Calculated properties

[PET-OMat-S (machine-learned potential)] Cd₅PbSe₄Te₂ [P3m1, No. 156] (remark: without LO-TO splitting): ω_max(Γ) = 176 cm-1
[SOGGA11] Ni₄InSb [C2/m, No. 12], with the lattice vectors of Ni₄AgSb: density of electronic states g(E) within roughly 0.2 eV on either side of the Fermi level = 0.783 states/eV per atom
[HISS] Ta₂S₅ [Cmmm, No. 65]: lowest zone-center optical phonon frequency (negative if imaginary) = -248.8 cm-1
[r2SCAN+SOC] MgTlF3 [Pm-3m], at 8 GPa: atomic volume = 12.5 Å³/atom
[vdW-DF3-opt1] TiAuZn₂ [P4/mmm, No. 123]: atomic volume = 15.3 Å³/atom
[r2SCAN+rVV10] CaLaNiCu [Amm2, No. 38]: density of electronic states g(E) within roughly 0.2 eV on either side of the Fermi level = 0.724 states/eV per atom, ⟨vF⟩ = 3.563 10⁵ m/s
[DFT-PBEsol] Sn₃P₄ [P4̄3m, No. 215]: bulk modulus = 43 GPa
[DFT-PBEsol] K₂Na₂GeO₄ [C2/m, No. 12] (remark: doubtful): hole effective mass (harmonic mean over directions) = 1.017 m_0
[rev-vdW-DF2] Hf₅Te [C2/m, No. 12] (remark: doubtful: it includes the strain energy of another functional's geometry): E_f = -0.11 eV per atom
[DFT-HSE06] Rh₂ZnAl [P4/mmm, No. 123]: computed VBM–CBM gap = 0.00 eV
[evGW0@PBEsol] downeyite (SeO₂): computed VBM–CBM gap = 5.65 eV
[DFT-PBEsol] TaTi₂Ru [P4/mmm, No. 123], with the lattice vectors of ZrTi₂Ru: density of electronic states g(E) within roughly 0.2 eV on either side of the Fermi level = 0.909 states/eV per atom, ⟨vF⟩ = 3.600 10⁵ m/s, directionally averaged bare plasma frequency = 4.716 eV, Drude ħω_p (ab-plane component) = 5.287 eV, Drude plasma energy ħω_p along the c axis = 3.288 eV, ⟨ρλ⟩ (orientational average) = 9.501 10⁻¹⁶ Ω m²
[SCAN+rVV10] VMoAs₂ [P3̄m1, No. 164], with the lattice vectors of VMoP₂: computed VBM–CBM gap = 0.00 eV
[DFT-r2SCAN] ordered CuIn₀.₅Al₀.₅Se₂ [I4̄, No. 82]: E_f = -0.65 eV per atom
[MACE-MPA-0 (machine-learned potential)] Hf₄O [Pm3̄m, No. 221]: polycrystalline P-wave velocity = 3.986 km s⁻¹, polycrystalline transverse sound velocity = 2.009 km s⁻¹, Debye temperature (elastic) = 256.1 K
[DFT-PBEsol] NaSe [Cmce, No. 64] (remark: without LO-TO splitting): ω_max(Γ) = 230 cm-1
[DFT (LDA)] GaAl₂P₃ [Immm, No. 71]: density of electronic states g(E) within roughly 0.2 eV on either side of the Fermi level = 0.433 states/eV per atom
[vdW-DF-cx] RbBrF₂ [R3̄m, No. 166], biaxially strained by -0.75% in the (0001) plane: atomic volume = 25.8 Å³/atom
[DFT (LDA)] Zn₂ZrO₄ [Fd3̄m, No. 227]: atomic volume = 11.1 Å³/atom
[GW (G₀W₀@HSE06)] ordered Sc₀.₇₅Al₀.₂₅N [Pm3̄m, No. 221], under 5 GPa: computed minimum direct energy gap = 1.734 eV
[DFT-PBEsol] ZrCuSn [P6̄m2, No. 187]: density of electronic states g(E) within roughly 0.2 eV on either side of the Fermi level = 0.422 states/eV per atom, GH = 66.96 GPa, Young's modulus (Voigt–Reuss–Hill average) = 169.6 GPa, directionally averaged bare plasma frequency = 1.741 eV, Drude ħω_p (ab-plane component) = 1.601 eV, Drude plasma energy ħω_p along the c axis = 1.992 eV
[SevenNet-0 (machine-learned potential)] KNa₂TlBrCl₃ [Pm, No. 6], biaxially strained by +1.5% in the (001) plane: atomic volume = 29.6 Å³/atom
[DFT-r2SCAN] CaPd2PGe [I4mm]: E_f = -0.84 eV per atom
[DFT-r2SCAN] MgCd₅Te₆ [C222, No. 21], under +3% shear between [010] and [001]: strain energy Es = 1.930 meV atom⁻¹, σ_shear = 0.590 GPa
[OFR2] WIr2In [P4/mmm]: E_f = -0.23 eV per atom
[DFT-PBEsol] Ba2Cu3S5 [Cmmm], +3% biaxial strain in the (001) plane (remark: without LO-TO splitting): ω_max(Γ) = 336 cm-1
[DFT-r2SCAN] Na₂ZnSiS₄ [I4̄, No. 82], with the lattice vectors of Na₂ZnSiSe₄: average nearest-neighbor distance = 2.414 angstrom, average distance from the S site to its 2 nearest neighbors = 2.292 angstrom
[DFT-PBEsol] La₂CuAgPt₄Zn₄ [P2/m, No. 10]: E_f = -0.63 eV per atom
[MACE-MPA-0+D3(BJ) (machine-learned potential)] Sr₆Pb₂SO [Fm3̄m, No. 225] (remark: doubtful: the cell and its end members may not have kept one structure): mixing enthalpy with respect to Pm3̄m Sr₃PbO and Pm3̄m Sr₃PbS = 15.97 meV atom⁻¹
[r2SCAN+D3(BJ)] As₂Se₃ [C2/m, No. 12], [100] axis strained uniaxially by +3%: unit-cell edge length a = 14.04 angstrom, length of lattice vector b = 3.725 angstrom, cell parameter along the c axis = 9.431 angstrom, calculated density = 5.227 g/cm³, average nearest-neighbor distance = 2.479 angstrom, shortest As nearest-neighbour distance = 2.419 angstrom; vs experiment: As2Se3 (C2/m): a = 13.37, b = 3.73, c = 9.31 Å (powder, diffraction, on the paper's own axes); unstrained As2Se3 (amorphous): density = 4.63 g/cm³
[DFT-PBEsol] SrCa₅Te₆ [C2/m, No. 12]: bulk modulus = 40 GPa
[DFT-PBEsol] ordered Cs₀.₄Li₀.₆H [C2/m, No. 12] (remark: without LO-TO splitting): ω_max(Γ) = 1045 cm-1